Crystal & Space group & Case & measured & Functional & Remark & Conduction band minimum below the vacuum level [eV] \\
\hline
CdTiBr6 & - & sheet & - & DFT (PBE) & - & 5.6 \\
antifluorite magnesium stannide & Fm$\bar{3}$m & (111) facet, 3.9 Å film & - & DFT (PBE) & - & 3.4 \\
MgCdZn2O4 & Cm & (010) surface, 5.1 Å film & - & HSE06@PBE & - & 4.1 \\
lanthanum orthoantimonate & Pbcn & (001) facet, 7.7 Å film & - & DFT (PBEsol) & - & 4.1 \\
GeTiO$_{4}$ & P$\bar{4}$2$_{1}$m & (100) facet, 9.1 Å film & - & DFT (r2SCAN) & - & 5.7 \\
hexagonal gadolinium(III) oxide & P$\bar{3}$m1 & (0001) facet, 11.7 Å film & Gd2O3 (Ia-3): electron affinity = 2.5 eV & HSE06+D3(BJ) & - & 1.7 \\
antimonselite (antimony(III) selenide) & - & nanosheet, 2 layers & Sb2Se3 (Pnma): electron affinity = 4.15 eV & PBEsol+D3(BJ) & - & 4.4 \\
InGaSb2 & P3m1 & (11-20) surface, 6.8 Å film & - & DFT (PBE) & - & 4.3 \\
AlInGaPSb$_{2}$ & C222$_{1}$ & (110) facet, 5.7 Å film & - & PBE0@PBE & - & 3.3 \\
LiO4Br & - & Se substituting for Br in a sheet, 1 in 4 & - & DFT (PBEsol) & - & 8.2 \\
Bi$_{4}$Te$_{5}$S & - & nanosheet & - & DFT (r2SCAN) & doubtful & 4.4 \\
hexagonal cadmium telluride & - & (10$\bar{1}$0) facet, 12.1 Å film & CdTe (zinc blende, F-43m): electron affinity = 4.28 eV (300 K) & DFT (PBE) & - & 4.1 \\
SrCaGe & Pnma & (100) facet, 8.2 Å film & - & DFT (PBE) & - & 2.1 \\
zinc telluride & - & (110) facet, 10.7 Å film & ZnTe (F-43m): electron affinity = 3.5 eV (300 K) & hybrid DFT (HSE06) & - & 3.1 \\
2H-SiGe & - & (10$\bar{1}$0) facet, 6.8 Å film, hydrogen-capped & - & DFT (PBEsol) & - & 3.6 \\
monoclinic indium monoselenide & C2/m & nanosheet, 3 layers & InSe (layered, R3m): electron affinity = 4.45 eV (few layers) & DFT (LDA) & - & 4.4 \\
CuInPI & R3m & (11-20) surface, 14.5 Å film & - & DFT (PBEsol) & - & 3.8 \\
GeBiGaSe$_{4}$ & - & nanosheet & - & optB88-vdW & - & 5.0 \\
CaLiAs & P$\bar{6}$2m & (10$\bar{1}$0) facet, 6.2 Å film & - & DFT (PBE) & - & 2.6 \\
α-quartz SiO2 & P3221 & (0001) surface, 5.5 Å film & SiO2 (amorphous): electron affinity = 0.9 eV (300 K, approximate) & DFT (PBE) & - & 4.6 \\
germanium(II) oxide & P4/nmm & nanosheet, 3 layers & - & rev-vdW-DF2 & - & 3.8 \\
In$_{3}$AlAs$_{4}$ & Cm & (010) facet, 4.2 Å film & - & HSE06@PBE & - & 3.4 \\
Li2HfF6 & P-31m & (10-10) surface, 4.3 Å film & - & DFT (PBE) & - & 0.9 \\
θ-aluminium oxide & C2/m & (001) facet, 21.7 Å film & Al2O3 (phase not stated): electron affinity = 1 eV & DFT (LDA) & - & 3.9 \\
Pt$_{3}$SSe$_{5}$ & P31m & nanosheet, 1 layer & - & PBE+D3(BJ) & doubtful & 4.4 \\
gallium(II) telluride & R3m & nanosheet, 3 layers & - & PBE+D3(BJ) & doubtful & 4.1 \\
CaCd$_{2}$P$_{2}$ & P$\bar{3}$m1 & (11$\bar{2}$0) facet, 8.6 Å film & - & PBE0@PBE & - & 3.0 \\
W$_{2}$MoS$_{6}$ & - & neutral sulfur vacancy (next to 3 W) in a sheet, 27-atom cell & - & DFT (r2SCAN) & - & 4.6 \\
Sc$_{3}$InN$_{4}$ & C2/m & (010) facet, 8.1 Å film & - & DFT (PBE) & - & 3.3 \\
LiC & Immm & (010) facet, 12.0 Å film & - & DFT (r2SCAN) & - & 3.4 \\
B$_{4}$P$_{3}$N & - & nanosheet & - & DFT (PBE) & - & 3.8 \\
α-SnSe & Pnma & sheet, 3 layers & SnSe (orthorhombic (GeS-type, Pnma)): electron affinity = 4.03 eV ((100) face, photoemission plus optical absorption) & rev-vdW-DF2 & - & 3.8 \\